Computed values

r2SCAN gives monoclinic PdNi$_7$Ge$_4$Si$_4$ (space group Pm, no. 6) (uniaxial strain ε = +1.6% along [001]) a d$_{max}$ from Si to its first coordination shell of 2.818 Å and an average transverse strain of -0.535 %.
In experiments on TiO2 (I41/amd), the volume is 11.37 Å³/atom (298 K, diffraction). PBEsol+D3(BJ) gives anatase (TiO$_2$) a mean atomic volume of 11.1 Å3/atom.
PBEsol predicts that cubic AlB$_3$P$_4$ (space group P$\bar{4}$3m, no. 215) (uniaxial strain ε = +0.5% along [111]) (remark: doubtful) has a mean high-frequency relative permittivity of 10.10.
PW91 gives rhombohedral Ti$_4$AlCN$_4$ (space group R3m, no. 160) a mean atomic volume of 9.6 Å3/atom.
r2SCAN gives an isolated sheet of Hf$_2$ZrS$_2$Se$_4$ (uniaxially strained in-plane by +2.25%, normal to a shortest lattice vector) (remark: doubtful) a CBM depth below vacuum of 4.96 eV.
LDA gives CsCl-type MgPd (space group Pm-3m) (remark: doubtful) a mean Fermi speed of 6.246 10⁵ m/s.
Experiment gives unstrained Cr3B4 (Immm) a volume of 8.20 Å³/atom (diffraction). PET-MAD-S 1.6 (machine-learned potential) predicts that Cr3B4 (space group Immm) (+1.5% biaxial strain in the (100) plane) has a mean atomic volume of 8.0 Å3/atom.
SevenNet-0 (machine-learned potential) predicts that tetragonal BaPbTi$_2$O$_6$ (space group I4mm, no. 107) ((110)-plane biaxial strain: +1%) has a mean atomic volume of 14.6 Å3/atom.
SevenNet-l3i5 (machine-learned potential) gives rhombohedral CuSnO$_3$ (space group R32, no. 155) a formation energy from the elements of -1.07 eV/atom.
PBE predicts that orthorhombic MoCoB (space group Pnma, no. 62) (biaxially strained by +1% in the (010) plane, cell otherwise fixed) has a density of states N(E) averaged over approximately E$_F$ ± 0.4 eV of 0.581 states/eV per atom, a strain energy per atom of 4.279 meV per atom and an average in-plane normal stress (+ tensile, − compressive) of 6.592 GPa.
PBEsol gives RbAuSe (space group Cmcm) a conduction-band effective mass of 0.36 m0.
As measured, SiC (P63mc) has a shear modulus of 183 GPa (α (mainly 6H), ceramic, pressureless sintered with B, residual graphite, density 3.163 g/cm3, ultrasonic wave speeds), a Young's modulus of 450 GPa (α (6H)), a C11 of 502 GPa (6H, single crystal), a C12 of 92 GPa (6H, single crystal, 298 K, mixed polytype specimen, predominantly 6H), a C13 of 52 GPa (6H) and a C33 of 564 GPa (6H, 70 to 300 K). non-SCC DFTB (tight binding) predicts that moissanite-6H (SiC) (initialized in the P63mc phase) has a G$_H$ of 186.4 GPa, a Young's modulus (Voigt–Reuss–Hill average) of 425.4 GPa, an elastic stiffness constant C$_{11}$ of 461.4 GPa, an elastic stiffness constant C$_{12}$ of 83.73 GPa, an elastic stiffness constant C$_{13}$ of 47.87 GPa and an elastic stiffness constant C$_{33}$ of 495.3 GPa.
PET-OMat-S (machine-learned potential) predicts that orthorhombic Au$_3$Cu$_3$Sn$_2$ (space group Amm2, no. 38) (applied [010]–[100] shear of +3%) has a strain energy per atom of 0.637 meV per atom and a τ$_{shear}$ of 0.394 GPa.
PBEsol predicts that Na2MgSe2 (space group Ibam) (+2.4% uniaxial strain along [001], other dimensions held) has a conduction-band effective mass of 0.21 m0.
PBEsol predicts that rhombohedral Ag$_4$Bi$_4$Se$_7$S (space group R3m, no. 160) has a mean atomic volume of 23.5 Å3/atom.
PBEsol predicts that LiTaO3 (space group P4/mbm) has a ΔE (vs. R3c phase) of 90.55 meV per atom.